First-principles data

compound & symmetry & system & functional & remark & result & experiment \\
\hline
Si4Ge3C & P-43m & - & GFN1-xTB (tight binding) & - & polycrystalline longitudinal sound velocity 6.662 km/s; transverse elastic wave velocity in the polycrystal 3.578 km/s; Debye temperature from elastic constants 442.0 K & - \\
rhombohedral CoRu & R-3m & (11-20) facet, film thickness 6.4 Å & r²SCAN & doubtful & work function φ 4.56 eV & - \\
Zr3CN2 & P-3m1 & Ta substituting for Zr (next to 6 N), 8.33% Ta & PBE & - & unit-cell parameter a 3.262 Å; lattice constant c 7.974 Å; mean dopant–neighbour distance over the 6 closest atoms 2.236 Å; ΔV$_{atom}$/V$_{atom}$ -1.081 % & - \\
triclinic Te$_2$Se & P1 & P$_{\mathrm{Te}}$, sublattice concentration 1/18 & PBE & - & calculated largest gap near E$_F$ 0.273 eV; calculated energy gap between occupied and unoccupied states 0.000 eV & - \\
monoclinic AlNbAs$_2$Br$_2$ & Pm & two-dimensional crystal, 1-layer & PBE+D3(BJ) & doubtful & VBM depth below vacuum 5.34 eV & - \\
tetragonal BaBiO$_2$Br & I4mm & (100) facet, film thickness 6.1 Å & PBE & - & VBM depth below vacuum 4.67 eV & - \\
rock-salt indium nitride & Fm-3m & (001) facet, film thickness 14.1 Å & PW91 & - & DOS within ~0.2 eV of E$_F$ 0.077 states/eV per atom & - \\
monoclinic YSc$_3$In$_2$P$_3$N$_3$ & C2/m & - & LDA & - & atomic volume 16.8 A^3/atom & - \\
orthorhombic tantalum pentoxide & Pbam & neutral V$_{\mathrm{O}}$ (site 2 of 3), 28-atom simulation cell, O-rich chemical potentials & PBE & - & formation energy E$_f$ 5.94 eV & - \\
gallium phosphide & - & (110) facet, film thickness 5.8 Å & HSE06@PBE & - & VBM depth below vacuum 5.81 eV & ionisation energy = 6.01 eV ((110) face) \\
Al3NPAs & P3m1 & Te substituting for P, 1 in 4 & HSEsol & doubtful & M$_{tot}$ per cell 0.250 Bohr magnetons; largest on-site spin moment 0.040 Bohr magnetons & - \\
monoclinic Sn$_7$GeSi$_4$C$_4$ & Cm & - & PBEsol & - & atomic volume 18.3 A^3/atom & - \\
YCl3 & C2/m & sheet, 1 layer & PBE+D3(BJ) & - & CBM effective mass 1.62 m_0 & - \\
monoclinic Hf$_3$Zr$_2$N$_5$ & C2/m & neutral V$_{\mathrm{Zr}}$, 30-atom supercell, referenced to the pure elements & r²SCAN & doubtful & formation energy E$_f$ 2.54 eV & - \\
tetragonal cadmium telluride & I-4m2 & In$_{\mathrm{Cd}}$, 1-in-16 doping, with +0.75% equibiaxial strain parallel to (001) & PBEsol & - & substitution energy 0.76 eV & - \\
eta-MgZn$_2$ & - & Li$_{\mathrm{Mg}}$, x_Li = 25% & TPSS & - & DOS within ~0.4 eV of E$_F$ 0.271 states/eV per atom & - \\